Formula	Symmetry	Case	Theory	Remark	Result	lab value
PtSb	P6₃/mmc, No. 194	constrained to the NiSb lattice	PBE	-	density of states within about 0.2 eV of the Fermi level 0.304 states/eV per atom; mean Fermi velocity 9.302 10⁵ m/s	-
MgZnSn2O6	R3	+3.6% biaxial strain in the (0001) plane, other dimensions held	PBE+D3	-	electron effective mass 0.18 electron masses	-
In₃GaAlSb₅	Cm, No. 8	-	PBE	doubtful	shear modulus (Hill average) 20.72 GPa; Young's modulus (Hill average) 53.10 GPa; Poisson's ratio (Hill average) 0.281; Vickers hardness (empirical estimate) 3.129 GPa; longitudinal speed of sound in a polycrystal 3.633 km/s; transverse speed of sound in a polycrystal 2.005 km/s	-
CaTi2Cr2O9	Pmmn	-	r2SCAN	-	magnetic moment 0.29 μB per atom	-
Mo₂C	Pbcn, No. 60	-	CHGNet 0.3.0 (machine-learned potential)	-	volume 12.6 Å³ per atom	-
Re₃B	Cmcm, No. 63	15 GPa	r2SCAN	-	density of states within about 0.2 eV of the Fermi level 0.515 states/eV per atom	-
ZrO2	P42/nmc	-	vdW-DF-cx	-	calculated smallest direct gap 3.992 eV	ZrO2 (tetragonal, P42/nmc): smallest direct gap 5.87 eV (film, nanostructure, 5 nm layers in Al2O3 nanolaminate, Al2O3 absorption subtracted, optical transmission and reflection)
AgGaSeTe	P4/mmm, No. 123	-	PET-OMAD-S (machine-learned potential)	-	volume 22.0 Å³ per atom	-
CaCl₂	-	nanosheet	LDA	-	ionization energy 8.36 eV	-
Al4PAs2Sb	Pm	-	PBE	-	density 3.492 g/cm³; mean distance to the nearest neighbour 2.468 Å; lattice constant a 7.101 Å; lattice constant b 4.101 Å; lattice constant c 7.109 Å; β of the conventional cell 109.4 °	-
14H-SiC	-	biaxially strained by +1.5% in the (101̄0) plane	HSE06@PBE	-	calculated smallest direct gap 3.934 eV	unstrained SiC (3C, F-43m): smallest direct gap 6.0 eV (298 K)
cubic SrTiO3	Pm-3m	+2.25% shear strain between [110] and [001]	r2SCAN	-	energy relative to the unstrained cell 2.297 meV/atom; shear stress 2.744 GPa	-
In₂Au₂O₃S₃	C2, No. 5	-	HSE06@PBE	-	calculated band gap 0.97 eV	-
Zr₄CN₃	R3̄m, No. 166	biaxially strained by -0.75% in the (101̄0) plane	PBE	-	density of states within about 0.2 eV of the Fermi level 0.292 states/eV per atom	-
Al2O3	Pna21	+2% biaxial strain in the (001) plane, other dimensions held	r2SCAN	-	mean distance to the nearest neighbour 1.816 Å; shortest distance from O to its first shell of neighbours 1.761 Å; longest distance from O to its first shell of neighbours 2.260 Å	-
wurtzite AlP	-	-	GW (G₀W₀@PBE)	-	calculated smallest direct gap 3.374 eV	AlP (zincblende, F-43m): smallest direct gap 3.62 eV (298 K)
MnCoPd₃Ni₃	P4̄m2, No. 115	-	SevenNet-l3i5 (machine-learned potential)	-	shear modulus (Hill average) 65.67 GPa; Young's modulus (Hill average) 175.4 GPa; elastic constant C11 228.3 GPa; elastic constant C12 145.9 GPa; elastic constant C13 153.9 GPa; elastic constant C33 238.8 GPa	-
Al2NP	P3m1	-2.25% biaxial strain in the (10-10) plane, other dimensions held	r2SCAN	-	energy relative to the unstrained cell 15.43 meV/atom; mean in-plane stress, positive in tension -7.617 GPa	-
MnBi₂Te₄	-	nanosheet, biaxial strain ε∥ = +6%	WC	-	magnetic moment 0.71 μB per atom	-
Mn3OF5	P-1	+3% biaxial strain in the (001) plane	PBEsol	not the ground state	lattice constant a 5.892 Å; lattice constant b 5.919 Å; lattice constant c 7.480 Å; density 4.075 g/cm³; mean distance to the nearest neighbour 2.021 Å; shortest distance from O to its first shell of neighbours 1.902 Å	-
ordered Ga₀.₂In₀.₈As	Cm, No. 8	-	r2SCAN	-	formation energy -0.39 eV per atom	-
AlInGa₂O₆	P3̄m1, No. 164	-	PBE	-	volume 11.1 Å³ per atom	-
Ni₂SeO	P4/mmm, No. 123	-	revPBE	-	density of states within about 0.2 eV of the Fermi level 0.797 states/eV per atom; mean Fermi velocity 4.461 10⁵ m/s; spin polarisation near the Fermi level -18.90 %; largest spin moment on one atom 0.866 μB	-
NbMo₂ReS₈	P6̄m2, No. 187	biaxially strained by -1.5% in the (0001) plane	LDA	-	density of states within about 0.4 eV of the Fermi level 0.413 states/eV per atom; largest spin moment on one atom 0.000 μB	-
ZnWO₄	-	nanosheet, biaxial strain ε∥ = -1%	LDA	-	ionization energy 7.97 eV	-
beta-CsCl	-	-	GW (G₀W₀@PBE)	-	calculated band gap 7.61 eV	CsCl (Pm-3m): band gap 8.3 eV
LaFe₂P₂	I4/mmm, No. 139	-	MACE-MPA-0 (machine-learned potential)	-	volume 15.6 Å³ per atom	-
Pb₃Hg₃S₂Se₄	P4mm, No. 99	-	LDA	doubtful: it includes the strain energy of another functional's geometry	formation energy -0.30 eV per atom	-
LaInScAlO₆	I4̄, No. 82	-	PBE	doubtful: it includes the strain energy of another functional's geometry	formation energy -2.73 eV per atom	-
ReSSe	-	sheet	LDA	-	density of states within about 0.2 eV of the Fermi level 0.676 states/eV per atom	-
BaAgAs	P6₃/mmc, No. 194	biaxially strained by -3% in the (101̄0) plane	r2SCAN	-	lattice constant c 8.732 Å; density 6.657 g/cm³; mean distance to the nearest neighbour 2.891 Å; shortest distance from Ba to its first shell of neighbours 3.408 Å; longest distance from Ba to its first shell of neighbours 3.493 Å; strain normal to the (10-10) plane 1.734 %	unstrained BaAgAs (P63/mmc): a = 4.613, c = 8.896 Å (diffraction)
SrLaGaO₄	I4mm, No. 107	biaxially strained by -1.5% in the (100) plane	r2SCAN	-	energy relative to the unstrained cell 6.079 meV/atom; mean in-plane stress, positive in tension -4.735 GPa	-